rhombohedral Li2FeSbO6 [No. 146] was studied in r2SCAN+U (remark: the magnetic order is undecided), where its net magnetic moment μ equals 0.3 μB/atom. Within r2SCAN+rVV10 fit to orders, K4TiMn2As4 [I-42m] (transition: Néel) is found to have a mean-field Néel temperature T_N from energy mapping of 238 K, a Curie-Weiss temperature from energy mapping of -240 K, a magnon bandwidth W from a fit to the energies of magnetic configurations of 26 meV and a spin-wave velocity (total-energy mapping) of 11.8 km s⁻¹. Heusler Ni2TaGa was studied in GGA-PBE, where its E_f equals -0.4 eV atom⁻¹. Within r2SCAN+rVV10, trigonal KPt2ScS6 [No. 162] is found to have a net magnetic moment μ of 0.0 μB/atom. Within GGA-PBE, InAlF4 [Ama2] is found to have a D_calc of 2.20 g cm⁻³, an energy relative to the most stable decomposition products of 60 meV per atom and a cohesion energy of 4.58 eV atom⁻¹. Within GGA-PBE, orthorhombic NiFeCrO4 [No. 74] is found to have a D_calc of 5.33 g cm⁻³, an energy relative to the most stable decomposition products of -16 meV per atom and a cohesion energy of 5.17 eV atom⁻¹. Within AFQMC on cohesion (with the RPA's size correction), spinel Sn3N4 [Fd-3m] is found to have a cohesive energy from auxiliary-field quantum Monte Carlo of 4.18 eV atom⁻¹ and a ratio of the correlation contribution to the total cohesive energy of 61 %. Within r2SCAN+rVV10, tetragonal Cs2TaNF4 [No. 99] is found to have a D_calc of 5.04 g cm⁻³, an energy relative to the most stable decomposition products of 89 meV per atom and a cohesion energy of 5.09 eV atom⁻¹. trigonal Hf2Se3S [No. 164] was studied in r2SCAN+rVV10, where its E_f equals -1.6 eV atom⁻¹. Within GGA-PBE, hexagonal CeIr3 [No. 194] is found to have a cell volume per atom of 17 Å³/atom. In the lab, CeIr3 (R-3m) shows a volume of 17.65 Å³/atom (diffraction). Within r²SCAN, monoclinic KCuFeF6 [No. 9] is found to have a calculated direct band gap of 1.39 eV. Within r²SCAN, orthorhombic Ac2SnO2S3 [No. 62] is found to have a proportion of oxygen p states at the valence band edge of 29 %. monoclinic Li2FeO3 [No. 9] was studied in PBEsol+U (remark: without LO-TO splitting), where its top zone-centre optical mode equals 622 cm⁻¹. cubic CsRbPa2S6 [No. 225] was studied in r2SCAN+rVV10, where its E_f equals -1.8 eV atom⁻¹. Within optB86b-vdW, orthorhombic AlOCl [No. 59] is found to have a D_calc of 2.90 g cm⁻³ and an energy relative to the most stable decomposition products of 4 meV per atom. In the lab, AlOCl (Pmmn) shows a density of 2.6 g/cm³ (powder, X-ray density, X-ray diffraction). Within DD-r2SCANH, orthorhombic NaLiS [No. 62] is found to have a calculated energy band gap of 5.7 eV. trigonal Nb2Re [No. 164] (NSP calculation) was studied in r²SCAN, where its shear modulus equals 99 GPa and its Young's modulus equals 261 GPa. Within r²SCAN, SrMnGe [Amm2] is found to have a calculated energy band gap of 0.0 eV. Within r2SCAN+D4, Li4BiSe2I3 [R3m] is found to have a net magnetic moment μ of 0.0 μB/atom. Within r2SCAN+U, Rb2KCoF6 [Fm-3m] (no spin) is found to have a D_calc of 3.90 g cm⁻³. Within r2SCAN+rVV10, tetragonal CuZnMnVSe4 [No. 82] is found to have a calculated energy band gap of 0.8 eV. Within r²SCAN, tetragonal Li2MgGe5 [No. 122] is found to have a D_calc of 4.01 g cm⁻³, an energy relative to the most stable decomposition products of 70 meV per atom and a cohesion energy of 3.18 eV atom⁻¹. Within HSE, rorisite (CaClF) is found to have a calculated energy band gap of 7.3 eV. demicheleite-(Br) (BiSBr) was studied in r2SCAN+D4, where its cell volume per atom equals 28 Å³/atom. When BiSBr (Pnma) is measured, the volume is 26.00 Å³/atom (diffraction). Within r2SCAN+rVV10, rhombohedral La2TaReN6 [No. 146] is found to have a cell volume per atom of 13 Å³/atom. BeB2S4 [I-4] was studied in a fit to the RPA's screening (on r2SCAN's bands), where its range-separation parameter equals 1.39 Å⁻¹. Within r2SCAN+rVV10, FeOCl [Pmmn] is found to have a calculated offset of the lowest direct gap above the band gap E_g in a free-standing single layer of 0.10 eV, an ionisation energy of a free-standing layer of 7.28 eV, a work function difference ΔΦ between the two faces of a free-standing layer of 0.00 eV, a calculated E_g(monolayer) − E_g(bulk) of 0.02 eV and a net magnetic moment per unit area of a freestanding monolayer of 0 μB per nm². orthorhombic BaH2 [No. 62] was studied in G₀W₀@HSE06, where its smallest direct quasiparticle gap from G0W0 on top of HSE06 equals 5.69 eV and its G0W0 offset of the lowest direct gap above the band gap (HSE06 starting point) equals 0.60 eV. Sr2ZrCl8 [P21/c] was studied in r2SCAN+rVV10, where its cell volume per atom equals 29 Å³/atom. Within GGA-PBEsol, monoclinic TlAu3Se2 [No. 12] is found to have a cell volume per atom of 26 Å³/atom. monoclinic FeVO3F [No. 9] was studied in r2SCAN+U, where its calculated direct band gap equals 1.37 eV. Within r²SCAN, TmMg5In3 [Amm2] is found to have a D_calc of 5.02 g cm⁻³, an energy relative to the most stable decomposition products of 38 meV per atom and a D(E_F) of 0.36 per eV per atom.